DFT results

Boltzmann equation in PET-OMat, on a structure that the potential relaxed and DFT didn't gives Ca2VO3 (space group P-3m1) (temperature: 300) a share of the lattice thermal conductivity that is tunnelling between modes at 300 K by the Boltzmann equation in a learned potential of 4.14 %, a share of the heat-carrying phonons' scattering that is by four-phonon collisions at 300 K by the Boltzmann equation in a learned potential of 7.8 %, a free path beyond which half of the heat is carried at 300 K by the Boltzmann equation in a learned potential of 20.5 nm, a lattice thermal conductivity along a at 300 K by the Boltzmann equation in a learned potential of 20.60 W/(m K), a lattice thermal conductivity along b at 300 K by the Boltzmann equation in a learned potential of 20.60 W/(m K) and a lattice thermal conductivity along c at 300 K by the Boltzmann equation in a learned potential of 14.02 W/(m K). Boltzmann equation in PET-MAD, on a structure that the potential relaxed and DFT didn't gives AgGaO2 (silver gallium oxide) (space group R-3m, #166) (temperature: 300) a share of the lattice thermal conductivity that is tunnelling between modes at 300 K by the Boltzmann equation in a learned potential of 1.00 %, a share of the heat-carrying phonons' scattering that is by four-phonon collisions at 300 K by the Boltzmann equation in a learned potential of 13.0 %, a free path beyond which half of the heat is carried at 300 K by the Boltzmann equation in a learned potential of 41.5 nm, a lattice thermal conductivity along a at 300 K by the Boltzmann equation in a learned potential of 19.54 W/(m K), a lattice thermal conductivity along b at 300 K by the Boltzmann equation in a learned potential of 19.54 W/(m K) and a lattice thermal conductivity along c at 300 K by the Boltzmann equation in a learned potential of 26.00 W/(m K). Boltzmann equation in PET-OMat, on a structure that the potential relaxed and DFT didn't predicts that ZnGa2O4 (zinc gallium oxide) (space group Fd-3m, #227) (temperature: 300) has a share of the lattice thermal conductivity that is tunnelling between modes at 300 K by the Boltzmann equation in a learned potential of 3.89 %, a share of the heat-carrying phonons' scattering that is by four-phonon collisions at 300 K by the Boltzmann equation in a learned potential of 4.0 %, a free path beyond which half of the heat is carried at 300 K by the Boltzmann equation in a learned potential of 109.2 nm, a lattice thermal conductivity along a at 300 K by the Boltzmann equation in a learned potential of 18.43 W/(m K), a lattice thermal conductivity along b at 300 K by the Boltzmann equation in a learned potential of 18.43 W/(m K) and a lattice thermal conductivity along c at 300 K by the Boltzmann equation in a learned potential of 18.43 W/(m K). As measured, it has a thermal conductivity of 22.9 W/(m K) (single crystal, 295 K, 2-omega method) and a thermal conductivity of 19.46 W/(m K) (polycrystal, 295 K). Boltzmann equation in PET-MAD, on a structure that the potential relaxed and DFT didn't gives GaSe (gallium selenide) (space group P63/mmc, #194) (temperature: 300) a share of the lattice thermal conductivity that is tunnelling between modes at 300 K by the Boltzmann equation in a learned potential of 0.00 %, a share of the heat-carrying phonons' scattering that is by four-phonon collisions at 300 K by the Boltzmann equation in a learned potential of 9.0 %, a free path beyond which half of the heat is carried at 300 K by the Boltzmann equation in a learned potential of 173.8 nm, a lattice thermal conductivity along a at 300 K by the Boltzmann equation in a learned potential of 31.55 W/(m K), a lattice thermal conductivity along b at 300 K by the Boltzmann equation in a learned potential of 31.55 W/(m K) and a lattice thermal conductivity along c at 300 K by the Boltzmann equation in a learned potential of 1.75 W/(m K). In the lab, GaSe (P-6m2) shows a thermal conductivity of 2 W/(m K) (single crystal, along c, 300 K, read from curves of Guseinov & Rasulov 1966). In the lab, GaSe (phase not stated) shows a thermal conductivity of 9 W/(m K) (in the basal plane). Boltzmann equation in PET-MAD, on a structure that the potential relaxed and DFT didn't predicts that Ba2MgWO6 (barium magnesium tungsten oxide) (space group Fm-3m, #225) (temperature: 300) has a share of the lattice thermal conductivity that is tunnelling between modes at 300 K by the Boltzmann equation in a learned potential of 3.60 %, a share of the heat-carrying phonons' scattering that is by four-phonon collisions at 300 K by the Boltzmann equation in a learned potential of 6.4 %, a free path beyond which half of the heat is carried at 300 K by the Boltzmann equation in a learned potential of 36.3 nm, a lattice thermal conductivity along a at 300 K by the Boltzmann equation in a learned potential of 8.14 W/(m K), a lattice thermal conductivity along b at 300 K by the Boltzmann equation in a learned potential of 8.14 W/(m K) and a lattice thermal conductivity along c at 300 K by the Boltzmann equation in a learned potential of 8.14 W/(m K). Boltzmann equation in PET-OMAD, on a structure that the potential relaxed and DFT didn't predicts that CsYZnTe3 (cesium yttrium zinc telluride) (space group Cmcm, #63) (temperature: 300) has a share of the lattice thermal conductivity that is tunnelling between modes at 300 K by the Boltzmann equation in a learned potential of 11.00 %, a share of the heat-carrying phonons' scattering that is by four-phonon collisions at 300 K by the Boltzmann equation in a learned potential of 16.0 %, a free path beyond which half of the heat is carried at 300 K by the Boltzmann equation in a learned potential of 6.9 nm, a lattice thermal conductivity along a at 300 K by the Boltzmann equation in a learned potential of 1.28 W/(m K), a lattice thermal conductivity along b at 300 K by the Boltzmann equation in a learned potential of 0.30 W/(m K) and a lattice thermal conductivity along c at 300 K by the Boltzmann equation in a learned potential of 0.95 W/(m K). Boltzmann equation in PET-MAD, on a structure that the potential relaxed and DFT didn't predicts that PbO2 (lead oxide) (space group P42/mnm, #136) (temperature: 300) has a share of the lattice thermal conductivity that is tunnelling between modes at 300 K by the Boltzmann equation in a learned potential of 1.75 %, a share of the heat-carrying phonons' scattering that is by four-phonon collisions at 300 K by the Boltzmann equation in a learned potential of 10.0 %, a free path beyond which half of the heat is carried at 300 K by the Boltzmann equation in a learned potential of 30.9 nm, a lattice thermal conductivity along a at 300 K by the Boltzmann equation in a learned potential of 12.00 W/(m K), a lattice thermal conductivity along b at 300 K by the Boltzmann equation in a learned potential of 12.00 W/(m K) and a lattice thermal conductivity along c at 300 K by the Boltzmann equation in a learned potential of 15.64 W/(m K). Boltzmann equation in PET-MAD, on a structure that the potential relaxed and DFT didn't predicts that Mg2Al2S5 (magnesium aluminum sulfide) (space group P-3m1, #164) (temperature: 300) has a share of the lattice thermal conductivity that is tunnelling between modes at 300 K by the Boltzmann equation in a learned potential of 1.77 %, a share of the heat-carrying phonons' scattering that is by four-phonon collisions at 300 K by the Boltzmann equation in a learned potential of 5.7 %, a free path beyond which half of the heat is carried at 300 K by the Boltzmann equation in a learned potential of 26.3 nm, a lattice thermal conductivity along a at 300 K by the Boltzmann equation in a learned potential of 15.05 W/(m K), a lattice thermal conductivity along b at 300 K by the Boltzmann equation in a learned potential of 15.05 W/(m K) and a lattice thermal conductivity along c at 300 K by the Boltzmann equation in a learned potential of 0.84 W/(m K). Boltzmann equation in PET-MAD, on a structure that the potential relaxed and DFT didn't gives Ga2SiTe (space group I-42d, #122) (temperature: 300) a share of the lattice thermal conductivity that is tunnelling between modes at 300 K by the Boltzmann equation in a learned potential of 0.73 %, a share of the heat-carrying phonons' scattering that is by four-phonon collisions at 300 K by the Boltzmann equation in a learned potential of 9.0 %, a free path beyond which half of the heat is carried at 300 K by the Boltzmann equation in a learned potential of 203.9 nm, a lattice thermal conductivity along a at 300 K by the Boltzmann equation in a learned potential of 14.02 W/(m K), a lattice thermal conductivity along b at 300 K by the Boltzmann equation in a learned potential of 14.02 W/(m K) and a lattice thermal conductivity along c at 300 K by the Boltzmann equation in a learned potential of 12.64 W/(m K). Boltzmann equation in PET-MAD, on a structure that the potential relaxed and DFT didn't predicts that CaMgSn2As4 (calcium magnesium tin arsenide) (space group I-4, #82) (temperature: 300) has a share of the lattice thermal conductivity that is tunnelling between modes at 300 K by the Boltzmann equation in a learned potential of 4.78 %, a share of the heat-carrying phonons' scattering that is by four-phonon collisions at 300 K by the Boltzmann equation in a learned potential of 9.3 %, a free path beyond which half of the heat is carried at 300 K by the Boltzmann equation in a learned potential of 15.0 nm, a lattice thermal conductivity along a at 300 K by the Boltzmann equation in a learned potential of 2.54 W/(m K), a lattice thermal conductivity along b at 300 K by the Boltzmann equation in a learned potential of 2.54 W/(m K) and a lattice thermal conductivity along c at 300 K by the Boltzmann equation in a learned potential of 1.91 W/(m K). Boltzmann equation in PET-MAD, on a structure that the potential relaxed and DFT didn't predicts that AgAlTe2 (silver aluminum telluride) (space group I-42d, #122) (temperature: 300) has a share of the lattice thermal conductivity that is tunnelling between modes at 300 K by the Boltzmann equation in a learned potential of 3.31 %, a share of the heat-carrying phonons' scattering that is by four-phonon collisions at 300 K by the Boltzmann equation in a learned potential of 22.7 %, a free path beyond which half of the heat is carried at 300 K by the Boltzmann equation in a learned potential of 82.5 nm, a lattice thermal conductivity along a at 300 K by the Boltzmann equation in a learned potential of 2.39 W/(m K), a lattice thermal conductivity along b at 300 K by the Boltzmann equation in a learned potential of 2.39 W/(m K) and a lattice thermal conductivity along c at 300 K by the Boltzmann equation in a learned potential of 2.24 W/(m K). Boltzmann equation in PET-MAD, on a structure that the potential relaxed and DFT didn't gives Ca2Hf7O16 (space group R-3) (temperature: 300, grain: 20) a share of the lattice thermal conductivity that is tunnelling between modes at 300 K by the Boltzmann equation in a learned potential of 10.48 %, a share of the heat-carrying phonons' scattering that is by four-phonon collisions at 300 K by the Boltzmann equation in a learned potential of 3.4 %, a free path beyond which half of the heat is carried at 300 K by the Boltzmann equation in a learned potential of 45.9 nm, a lattice thermal conductivity along a at 300 K by the Boltzmann equation in a learned potential of 5.69 W/(m K), a lattice thermal conductivity along b at 300 K by the Boltzmann equation in a learned potential of 5.69 W/(m K) and a lattice thermal conductivity along c at 300 K by the Boltzmann equation in a learned potential of 5.11 W/(m K). Boltzmann equation in PET-MAD, on a structure that the potential relaxed and DFT didn't predicts that FeP4Si4 (space group P1, #1) (temperature: 300) has a share of the lattice thermal conductivity that is tunnelling between modes at 300 K by the Boltzmann equation in a learned potential of 0.14 %, a share of the heat-carrying phonons' scattering that is by four-phonon collisions at 300 K by the Boltzmann equation in a learned potential of 2.5 %, a free path beyond which half of the heat is carried at 300 K by the Boltzmann equation in a learned potential of 182.3 nm, a lattice thermal conductivity along a at 300 K by the Boltzmann equation in a learned potential of 53.12 W/(m K), a lattice thermal conductivity along b at 300 K by the Boltzmann equation in a learned potential of 53.51 W/(m K) and a lattice thermal conductivity along c at 300 K by the Boltzmann equation in a learned potential of 51.09 W/(m K). Boltzmann equation in PET-MAD, on a structure that the potential relaxed and DFT didn't predicts that stannite CdCu2SiTe4 (space group I-42m, #121) (temperature: 300) has a share of the lattice thermal conductivity that is tunnelling between modes at 300 K by the Boltzmann equation in a learned potential of 1.54 %, a share of the heat-carrying phonons' scattering that is by four-phonon collisions at 300 K by the Boltzmann equation in a learned potential of 16.4 %, a free path beyond which half of the heat is carried at 300 K by the Boltzmann equation in a learned potential of 124.4 nm, a lattice thermal conductivity along a at 300 K by the Boltzmann equation in a learned potential of 5.53 W/(m K), a lattice thermal conductivity along b at 300 K by the Boltzmann equation in a learned potential of 5.53 W/(m K) and a lattice thermal conductivity along c at 300 K by the Boltzmann equation in a learned potential of 4.95 W/(m K). Boltzmann equation in PET-MAD, on a structure that the potential relaxed and DFT didn't predicts that BaZrTe3 (space group Pnma) (temperature: 300, grain: 20) has a share of the lattice thermal conductivity that is tunnelling between modes at 300 K by the Boltzmann equation in a learned potential of 11.82 %, a share of the heat-carrying phonons' scattering that is by four-phonon collisions at 300 K by the Boltzmann equation in a learned potential of 6.9 %, a free path beyond which half of the heat is carried at 300 K by the Boltzmann equation in a learned potential of 13.4 nm, a lattice thermal conductivity along a at 300 K by the Boltzmann equation in a learned potential of 0.90 W/(m K), a lattice thermal conductivity along b at 300 K by the Boltzmann equation in a learned potential of 1.83 W/(m K) and a lattice thermal conductivity along c at 300 K by the Boltzmann equation in a learned potential of 0.74 W/(m K). Boltzmann equation in PET-OMat, on a structure that the potential relaxed and DFT didn't gives CaMnO2 (calcium manganese oxide) (space group R-3m, #166) (temperature: 300) a share of the lattice thermal conductivity that is tunnelling between modes at 300 K by the Boltzmann equation in a learned potential of 4.60 %, a share of the heat-carrying phonons' scattering that is by four-phonon collisions at 300 K by the Boltzmann equation in a learned potential of 11.2 %, a free path beyond which half of the heat is carried at 300 K by the Boltzmann equation in a learned potential of 10.0 nm, a lattice thermal conductivity along a at 300 K by the Boltzmann equation in a learned potential of 8.47 W/(m K), a lattice thermal conductivity along b at 300 K by the Boltzmann equation in a learned potential of 8.47 W/(m K) and a lattice thermal conductivity along c at 300 K by the Boltzmann equation in a learned potential of 6.38 W/(m K). Boltzmann equation in PET-OMat, on a structure that the potential relaxed and DFT didn't gives Ni3TeO6 (space group Ia-3) (temperature: 300) a share of the lattice thermal conductivity that is tunnelling between modes at 300 K by the Boltzmann equation in a learned potential of 12.89 %, a share of the heat-carrying phonons' scattering that is by four-phonon collisions at 300 K by the Boltzmann equation in a learned potential of 5.8 %, a free path beyond which half of the heat is carried at 300 K by the Boltzmann equation in a learned potential of 50.2 nm, a lattice thermal conductivity along a at 300 K by the Boltzmann equation in a learned potential of 5.57 W/(m K), a lattice thermal conductivity along b at 300 K by the Boltzmann equation in a learned potential of 5.57 W/(m K) and a lattice thermal conductivity along c at 300 K by the Boltzmann equation in a learned potential of 5.57 W/(m K). Boltzmann equation in PET-MAD, on a structure that the potential relaxed and DFT didn't predicts that SrZn2O3 (space group P212121) (temperature: 300) has a share of the lattice thermal conductivity that is tunnelling between modes at 300 K by the Boltzmann equation in a learned potential of 29.00 %, a share of the heat-carrying phonons' scattering that is by four-phonon collisions at 300 K by the Boltzmann equation in a learned potential of 11.0 %, a free path beyond which half of the heat is carried at 300 K by the Boltzmann equation in a learned potential of 6.2 nm, a lattice thermal conductivity along a at 300 K by the Boltzmann equation in a learned potential of 2.20 W/(m K), a lattice thermal conductivity along b at 300 K by the Boltzmann equation in a learned potential of 1.27 W/(m K) and a lattice thermal conductivity along c at 300 K by the Boltzmann equation in a learned potential of 1.27 W/(m K). Boltzmann equation in PET-MAD, on a structure that the potential relaxed and DFT didn't predicts that ZnGa2Te4 (zinc gallium telluride) (space group I-4, #82) (temperature: 300) has a share of the lattice thermal conductivity that is tunnelling between modes at 300 K by the Boltzmann equation in a learned potential of 0.67 %, a share of the heat-carrying phonons' scattering that is by four-phonon collisions at 300 K by the Boltzmann equation in a learned potential of 7.3 %, a free path beyond which half of the heat is carried at 300 K by the Boltzmann equation in a learned potential of 100.5 nm, a lattice thermal conductivity along a at 300 K by the Boltzmann equation in a learned potential of 5.79 W/(m K), a lattice thermal conductivity along b at 300 K by the Boltzmann equation in a learned potential of 5.79 W/(m K) and a lattice thermal conductivity along c at 300 K by the Boltzmann equation in a learned potential of 6.78 W/(m K). Boltzmann equation in PET-MAD, on a structure that the potential relaxed and DFT didn't predicts that pseudobrookite-type O5Sc2Ti (temperature: 300) has a share of the lattice thermal conductivity that is tunnelling between modes at 300 K by the Boltzmann equation in a learned potential of 10.95 %, a share of the heat-carrying phonons' scattering that is by four-phonon collisions at 300 K by the Boltzmann equation in a learned potential of 13.2 %, a free path beyond which half of the heat is carried at 300 K by the Boltzmann equation in a learned potential of 22.7 nm, a lattice thermal conductivity along a at 300 K by the Boltzmann equation in a learned potential of 8.68 W/(m K), a lattice thermal conductivity along b at 300 K by the Boltzmann equation in a learned potential of 6.13 W/(m K) and a lattice thermal conductivity along c at 300 K by the Boltzmann equation in a learned potential of 6.01 W/(m K). Boltzmann equation in PET-MAD, on a structure that the potential relaxed and DFT didn't gives As4BeHgSi2 (space group I-4, #82) (temperature: 300) a share of the lattice thermal conductivity that is tunnelling between modes at 300 K by the Boltzmann equation in a learned potential of 0.44 %, a share of the heat-carrying phonons' scattering that is by four-phonon collisions at 300 K by the Boltzmann equation in a learned potential of 11.3 %, a free path beyond which half of the heat is carried at 300 K by the Boltzmann equation in a learned potential of 209.9 nm, a lattice thermal conductivity along a at 300 K by the Boltzmann equation in a learned potential of 12.05 W/(m K), a lattice thermal conductivity along b at 300 K by the Boltzmann equation in a learned potential of 12.05 W/(m K) and a lattice thermal conductivity along c at 300 K by the Boltzmann equation in a learned potential of 10.14 W/(m K). Boltzmann equation in PET-MAD, on a structure that the potential relaxed and DFT didn't predicts that Cu2Se4SiZn (space group I-42m, #121) (temperature: 300) has a share of the lattice thermal conductivity that is tunnelling between modes at 300 K by the Boltzmann equation in a learned potential of 2.45 %, a share of the heat-carrying phonons' scattering that is by four-phonon collisions at 300 K by the Boltzmann equation in a learned potential of 14.2 %, a free path beyond which half of the heat is carried at 300 K by the Boltzmann equation in a learned potential of 135.6 nm, a lattice thermal conductivity along a at 300 K by the Boltzmann equation in a learned potential of 4.76 W/(m K), a lattice thermal conductivity along b at 300 K by the Boltzmann equation in a learned potential of 4.76 W/(m K) and a lattice thermal conductivity along c at 300 K by the Boltzmann equation in a learned potential of 4.71 W/(m K). Boltzmann equation in PET-MAD, on a structure that the potential relaxed and DFT didn't predicts that BMgO4Sc (space group Pnma, #62) (temperature: 300) has a share of the lattice thermal conductivity that is tunnelling between modes at 300 K by the Boltzmann equation in a learned potential of 13.23 %, a share of the heat-carrying phonons' scattering that is by four-phonon collisions at 300 K by the Boltzmann equation in a learned potential of 9.0 %, a free path beyond which half of the heat is carried at 300 K by the Boltzmann equation in a learned potential of 11.3 nm, a lattice thermal conductivity along a at 300 K by the Boltzmann equation in a learned potential of 3.78 W/(m K), a lattice thermal conductivity along b at 300 K by the Boltzmann equation in a learned potential of 7.63 W/(m K) and a lattice thermal conductivity along c at 300 K by the Boltzmann equation in a learned potential of 4.00 W/(m K). Boltzmann equation in PET-MAD, on a structure that the potential relaxed and DFT didn't predicts that ordered Ge0.75Si0.25O2 (space group Cmmm, #65) (temperature: 300) has a share of the lattice thermal conductivity that is tunnelling between modes at 300 K by the Boltzmann equation in a learned potential of 1.31 %, a share of the heat-carrying phonons' scattering that is by four-phonon collisions at 300 K by the Boltzmann equation in a learned potential of 2.0 %, a free path beyond which half of the heat is carried at 300 K by the Boltzmann equation in a learned potential of 67.3 nm, a lattice thermal conductivity along a at 300 K by the Boltzmann equation in a learned potential of 35.27 W/(m K), a lattice thermal conductivity along b at 300 K by the Boltzmann equation in a learned potential of 33.29 W/(m K) and a lattice thermal conductivity along c at 300 K by the Boltzmann equation in a learned potential of 48.88 W/(m K).